First-principles data

HfVPtTe6 in P3m1, +0.75% biaxial strain in the (0001) plane; PBE+D3(BJ); (0001) out-of-plane strain: -0.584 %
PtAgCuAl in F-43m, on the lattice of NiAgCuAl; MS2; calculated Eg: 0.0 eV
Bi2Sb2Se3STe2 in Cm; LDA (remark: doubtful); mh* (harmonic average over directions): 0.125 m_e
t-Se; PET-OMat-S (machine-learned potential); Hill shear modulus: 6.23 GPa; aggregate Young's modulus Y (VRH): 15.00 GPa; C11: 8.27 GPa; C12: 2.34 GPa; C13: 5.67 GPa; C33: 59.69 GPa; vs lab value: shear modulus = 9.2 GPa (hexagonal, 300 K, Voigt-Reuss-Hill average of measured single-crystal constants), Young's modulus = 23.4 GPa (trigonal, isotropic value calculated from elastic data), C11 = 18.7 GPa (hexagonal, single crystal, 300 K), C12 = 6.6 GPa (single crystal), C13 = 26.2 GPa (hexagonal, single crystal, 300 K), C33 = 83.6 GPa (at room temperature, on a single crystal)
Ba2TiTaO6 in P4/mmm, -3% biaxial strain in the (001) plane, other dimensions held; SevenNet-l3i5 (machine-learned potential); strain energy: 34.01 meV/atom; ⟨σ∥⟩ (tension positive): -14.42 GPa
MgZnO2 in P-4m2, biaxial ε∥ = -1.6%, (110) plane; r2SCAN; atomic volume: 12 Å³ per atom
BaSb2O6 in P-31m, +1.2% biaxial strain in the (0001) plane; PBE (remark: without LO-TO splitting); highest optical phonon frequency at Γ: 611 cm^-1
NiAs-type PdSb, pressure: 4 GPa; WC; N(E) within ~0.2 eV of EF: 0.445 states/eV per atom; mean Fermi speed: 7.647 10⁵ m/s